Calculated properties

Ag2GaBS4 [I-4, tetragonal], temperature: 600, bands: hse06, carriers: electrons, doping: 19; phonons at Γ and the response to a field (r2SCAN); static relative permittivity supplied to AMSET: 9.4; effective polar optical phonon energy: 35 meV
CaZn2P2 [P-3m1, trigonal]; HSE06; average volume per atom: 19.3 Å³ per atom [experimental value: volume = 19.31 Å³/atom (diffraction)]
BaLaO [P4/nmm]; Meep, on r2SCAN; extinction ratio of the wire grid at 193 nm: 9.5 dB; transmission of the wire grid at 193 nm: 26 %
A15 Nb3Si (221) surface [Pm-3n, cubic]; r²SCAN; vacuum work function: 3.79 eV